Computed values

MACE-MPA-0 (machine-learned potential) predicts that N$_{2}$TiW (space group P4/mmm) has a formation energy of -0.90 eV/atom.

r²SCAN predicts that Sn2PbSi (space group P-4m2) has a formation energy of 0.20 eV/atom.

PBE+D3(BJ) predicts that calcium digermanide (space group Cmmm) (remark: doubtful: it includes the strain energy of another functional's geometry) has a formation energy of -0.43 eV/atom.

MACE-MPA-0+D3(BJ) (machine-learned potential) predicts that CuH$_{2}$NaO$_{2}$ (space group C2) has a formation energy of -1.08 eV/atom.

PET-OMat-S (machine-learned potential) gives Hg$_{4}$Pt (space group Im$\bar{3}$m) a formation energy of -0.07 eV/atom. In the lab, Hg4Pt (Im-3m) shows a formation enthalpy of -82 kJ/mol (quoted).

GGA-PBE predicts that I$_{2}$OSr$_{2}$ (space group Cmmm) has a formation energy of -2.02 eV/atom.

SevenNet-l3i5 (machine-learned potential) predicts that GeNiW (space group I4mm) has a formation energy of 0.09 eV/atom.

revPBE gives TiF2 (space group Fm-3m) (remark: doubtful: it includes the strain energy of another functional's geometry) a formation energy of -2.54 eV/atom.

SevenNet-l3i5 (machine-learned potential) predicts that AlCs$_{2}$H$_{6}$In (space group Fm$\bar{3}$m) has a formation energy of -0.08 eV/atom.

r²SCAN predicts that Pt$_{4}$S$_{2}$SeTe$_{5}$ (space group P3m1) (remark: doubtful: it includes the strain energy of another functional's geometry) has a formation energy of -0.05 eV/atom.

GGA-PBEsol predicts that Ag$_{4}$CuNiSn$_{2}$ (space group P$\bar{4}$m2) has a formation energy of -0.03 eV/atom.

DFT-LDA predicts that SSbTe$_{2}$Y$_{2}$ (space group P$\bar{3}$m1) has a formation energy of -1.17 eV/atom.